Calculated properties

Crystal, Symmetry, Case, Method, Remark, Result, expt.
Ta3W2, R-3m, -, SCAN, -, DOS within ~0.2 eV of EF 0.832 states/eV per atom, -
tetragonal RuPtAl2, P4/mmm, -, r2SCAN+SOC, -, DOS within ~0.2 eV of EF 0.149 states/eV per atom, -
tetragonal FeCo2NiN, P4/mmm, cell parameters taken from FeCo2PdN, rVV10, -, DOS within ~0.2 eV of EF 0.999 states/eV per atom; spin polarization around the Fermi energy -69.11 %; highest spin moment of any atom 2.622 μ_B, -
cubic NbVMo2, Fm-3m, -, HSE06, -, DOS within ~0.2 eV of EF 0.523 states/eV per atom; average Fermi velocity 8.295 10⁵ m/s, -
orthorhombic Ru2PtNi, Pmm2, -, rSCAN, -, DOS within ~0.2 eV of EF 1.002 states/eV per atom; average Fermi velocity 3.779 10⁵ m/s, -
V2AlC MAX phase, P63/mmc, -, optB88-vdW, -, DOS within ~0.2 eV of EF 0.593 states/eV per atom, -
tetragonal Co2ZrGe2, I4/mmm, +1.6% isotropic strain within the (110) plane, optB88-vdW, -, DOS within ~0.2 eV of EF 0.654 states/eV per atom, -
orthorhombic RhCu2Al4, Cmmm, -, HSE06, -, DOS within ~0.2 eV of EF 0.206 states/eV per atom, -
Ag2CuAsTe4, I-4, "+2% biaxial strain in the (110) plane, other dimensions held", r2SCAN, -, DOS within ~0.2 eV of EF 0.261 states/eV per atom; total energy per atom referenced to zero strain 7.620 meV/atom; average in-plane stress (tensile positive) 1.941 GPa, -
orthorhombic WRuAl2, Ama2, cell parameters taken from WRuIr2, r2SCAN+D3(BJ)-ATM, doubtful, DOS within ~0.2 eV of EF 0.542 states/eV per atom, -
tetragonal ScSi2, I4_1/amd, cell parameters taken from YSi2, WC, -, DOS within ~0.2 eV of EF 0.489 states/eV per atom, -
orthorhombic HfZr2WN4, Pmm2, -, HSE06, -, DOS within ~0.2 eV of EF 0.273 states/eV per atom, -
hexagonal HgScAu2Si2, P-6m2, +1.5% isotropic strain within the (0001) plane, PBEsol, -, DOS within ~0.2 eV of EF 0.313 states/eV per atom; average in-plane stress (tensile positive) 2.766 GPa, -
tetragonal Al2PtPd, P4/mmm, -, LDA, -, DOS within ~0.2 eV of EF 0.334 states/eV per atom; average Fermi velocity 9.290 10⁵ m/s, -
hexagonal SrPdSb, P-6m2, under uniaxial strain of +3% in the [1-100] direction, LAK, -, DOS within ~0.2 eV of EF 0.521 states/eV per atom; average Fermi velocity 5.861 10⁵ m/s; total energy per atom referenced to zero strain 6.592 meV/atom; uniaxial tensile stress (negative in compression) 2.419 GPa, -
BaCrF6, R-3m, +1% biaxial strain in the (0001) plane, PBEsol, -, DOS within ~0.2 eV of EF 0.918 states/eV per atom; spin polarization around the Fermi energy 100 %; highest spin moment of any atom 1.695 μ_B; total energy per atom referenced to zero strain 1.007 meV/atom; average in-plane stress (tensile positive) 1.062 GPa, -
cubic HfNb, Fd-3m, -, r2SCAN, -, DOS within ~0.2 eV of EF 1.560 states/eV per atom; average Fermi velocity 4.283 10⁵ m/s; polarization-averaged intraband plasma energy 6.852 eV; directionally averaged resistivity–mean free path product 5.371 10⁻¹⁶ Ω m², -
orthorhombic MoAu, Pmmn, -, r2SCAN, -, DOS within ~0.2 eV of EF 0.604 states/eV per atom; average Fermi velocity 4.704 10⁵ m/s, -
SrMgInZn, R3m, -, r2SCAN+SOC, -, DOS within ~0.2 eV of EF 0.511 states/eV per atom; average Fermi velocity 5.368 10⁵ m/s, -
tetragonal Pd2AuZn3, P4/mmm, at 2.5 GPa, HSE06, -, DOS within ~0.2 eV of EF 0.204 states/eV per atom, -
tetragonal Mo7Au, P4/mmm, -, r2SCAN, -, DOS within ~0.2 eV of EF 0.838 states/eV per atom, -
rhombohedral CrMo3Ru2, R-3m, -, TM, doubtful, DOS within ~0.2 eV of EF 0.680 states/eV per atom, -
NiAu3, P63/mmc, -, revTPSS, -, DOS within ~0.2 eV of EF 0.588 states/eV per atom; total energy with respect to the P4/mmm structure 50.38 meV/atom, -
tetragonal LaTiBN, P4/nmm, -, HSE06, -, DOS within ~0.2 eV of EF 0.365 states/eV per atom; spin polarization around the Fermi energy -22.36 %; highest spin moment of any atom 1.201 μ_B, -
MgYScAl, F-43m, -, HISS, -, DOS within ~0.2 eV of EF 0.427 states/eV per atom; average Fermi velocity 5.045 10⁵ m/s; Hill-averaged shear modulus GH 46.62 GPa; Young's modulus E in the Hill approximation 112.4 GPa; elastic tensor component C11 92.86 GPa; elastic tensor component C12 48.93 GPa, -
orthorhombic LaYPtGe, Amm2, -, HSE06, -, DOS within ~0.2 eV of EF 0.332 states/eV per atom; average Fermi velocity 4.445 10⁵ m/s; Hill-averaged shear modulus GH 35.32 GPa; Young's modulus E in the Hill approximation 92.68 GPa; Poisson's ratio (Hill) 0.312; polycrystalline P-wave velocity 3.936 km s⁻¹, -
L12 Fe3Ga, -, +2% isotropic strain within the (001) plane, HSE06, -, DOS within ~0.2 eV of EF 0.443 states/eV per atom; spin polarization around the Fermi energy -45.84 %; highest spin moment of any atom 3.073 μ_B; total energy per atom referenced to zero strain -12.74 meV/atom; average in-plane stress (tensile positive) -3.593 GPa, unstrained Fe3Ga (Fm-3m): ordered moment = 1.7 μB (for Fe)
trigonal TaV2SiC4, P3m1, at 4.5 GPa, TPSS, -, DOS within ~0.2 eV of EF 0.440 states/eV per atom, -
monoclinic V5Pt, C2/m, -, r2SCAN, -, DOS within ~0.2 eV of EF 0.700 states/eV per atom, -
hexagonal Ag5Se, P-62m, -, HISS, -, DOS within ~0.2 eV of EF 0.173 states/eV per atom, -
trigonal NbMoS3Se, P3m1, "+1.5% [11-20] uniaxial strain, lateral dimensions fixed", rev-vdW-DF2, -, DOS within ~0.2 eV of EF 0.509 states/eV per atom; total energy per atom referenced to zero strain 2.409 meV/atom; uniaxial tensile stress (negative in compression) 2.573 GPa, -
tetragonal NiTa7, P4/mmm, cell parameters taken from TiTa7, SOGGA, -, DOS within ~0.2 eV of EF 0.747 states/eV per atom, -